Calculations on AuAg₂Sb₃ [Amm2, #38] with DFT (LDA) yield a volume per atom of 21.8 A^3/atom.

With PBEsol+D3(BJ), we obtain for rocksalt CsBr a volume per atom of 43.6 A^3/atom.

With rev-vdW-DF2, we obtain for Ge₂OS [P-4m2, #115] a volume per atom of 18.1 A^3/atom.

With revPBE+D3, we obtain for wurtzite ZnS [P63mc] a volume per atom of 19.2 A^3/atom. Measurements on it find a volume of 19.81 Å³/atom (diffraction).

Calculations on w-BN [P63mc] (+1.5% biaxial strain in the (0001) plane) with non-SCC DFTB (tight binding) yield a volume per atom of 6.6 A^3/atom. When unstrained BN (F-43m) is measured, the volume is 5.91 Å³/atom (diffraction).

With DFT-PBEsol, we obtain for Rh₂CdSn [Fm-3m, #225] a volume per atom of 16.1 A^3/atom.

With DFT (LDA), we obtain for PbHg₄SeTe₄ [R3m, #160] a volume per atom of 34.5 A^3/atom.

Calculations on WZr₂SnSe₈ [Pm, #6] (pressurized to 4 GPa) with rev-vdW-DF2 yield a volume per atom of 22.8 A^3/atom.

With MACE-MPA-0 (machine-learned potential), we obtain for ordered NaTa₀.₅Nb₀.₅O₃ [Amm2, #38] (+0.8% axial strain in the [010] direction) a volume per atom of 12.9 A^3/atom.

With DFT-PBEsol, we obtain for C15 HfZn₂ [Fd-3m, #227] a volume per atom of 15.8 A^3/atom. Experiment gives it a volume of 16.34 Å³/atom (diffraction).

With GFN1-xTB (tight binding), we obtain for ordered Sn₀.₂₅Si₀.₂₅Ge₀.₅ [I-42d, #122] ((001) biaxial strain, ε = -3%) a volume per atom of 24.5 A^3/atom.

Calculations on InGaAlSb₃ [P3m1, #156] with DFT-PBE yield a volume per atom of 32.2 A^3/atom.

Calculations on ordered Ga₀.₅Al₀.₅Sb [Cm, #8] with DFT-PBEsol yield a volume per atom of 28.9 A^3/atom.

Calculations on ordered PdNiGe₀.₅Si₁.₅ [Pm, #6] with DFT-PBEsol yield a volume per atom of 13.6 A^3/atom.

Calculations on Mo2Se3Te [P3m1] (-2% biaxial strain in the (0001) plane) with PBE+D3(BJ) yield a volume per atom of 20.1 A^3/atom.

Calculations on ZrSi₂O₆ [C222, #21] (pressurized to 1.5 GPa) with rigid-ion Morse (force field) yield a volume per atom of 17.5 A^3/atom.

With r²SCAN+D3(BJ), we obtain for alpha-ScHO2 [Pnma] a volume per atom of 9.8 A^3/atom.

With DFT-PBEsol, we obtain for ordered Co₂Ge₀.₅Si₀.₅ [P-6m2, #187] (pressurized to 6 GPa) a volume per atom of 10.5 A^3/atom.

Calculations on Ga₂ScB₃N₆ [P3m1, #156] with DFT-PBE yield a volume per atom of 9.2 A^3/atom.

With PET-OMat-S (machine-learned potential), we obtain for GaAl₂Sb₃ [I-4m2, #119] a volume per atom of 30.2 A^3/atom.

With PET-OMAD-S (machine-learned potential), we obtain for PdCoSi₂ [P2₁/m, #11] a volume per atom of 12.9 A^3/atom.

Calculations on KLaNb₂O₆ [P4/mmm, #123] with DFT-PBE yield a volume per atom of 13.4 A^3/atom.

With PBE+U, we obtain for LiCoSbO₄ [Imma, #74] a volume per atom of 11.8 A^3/atom.

With vdW-DF-cx, we obtain for ordered Cd₀.₅Zn₀.₅Te [P3m1, #156] a volume per atom of 32.0 A^3/atom.